Compound; Symmetry; Case; Theory; Remark; Result; measured
LiAg2PSe4; I-42m, tetragonal; -; r2SCAN; doubtful: two programs disagree under PBEsol; hole mass (harmonic mean over directions) 0.800 m_e; -
Ag2ZnSiO4; Pc, monoclinic; point defect Se_Zn, substituted fraction x = 1/4; LDA; doubtful: it includes the strain energy of another functional's geometry; substitution energy 3.47 eV; -
Nb5Fe4Si4; I4/m, tetragonal; point defect Fe_Si (q = 0), 26-site supercell, all Δμ = 0 relative to the elemental phases; r2SCAN+rVV10; doubtful: the cells may be in different spin or electronic states, so their differences needn't come from the stated change; formation energy 1.38 eV; -
Zr4TaN4; I4/m; (001) surface, 4.6 Å film; PBEsol; -; surface energy 1.77 J/m2; -
CsRbBi2O5; P1, triclinic; -; DD-r2SCANH; -; theoretical band gap 2.89 eV; -
AlSb; P63/mmc; -; PBEsol; -; "density of states within about 0.4 eV of the Fermi level 0.392 states/eV per atom; shear modulus (Hill average) 21.21 GPa; Young's modulus (Hill average) 57.56 GPa; elastic constant C11 92.09 GPa; elastic constant C12 54.01 GPa; elastic constant C13 52.25 GPa"; "AlSb (F-43m): shear modulus 31.9 GPa; AlSb (zincblende, F-43m): Young's modulus 79.4 GPa (isotropic polycrystal average)"
MoAl4; Cm, monoclinic; point defect Zn_Al (site 1 of 7), substituted fraction x = 1/24; PBEsol; -; substitution energy 0.93 eV; -
ScIn4Ga3N8; Cm; Cd substituting for In (site 2 of 4), 1 in 8; SevenNet-0 (machine-learned potential); -; substitution energy 1.55 eV; -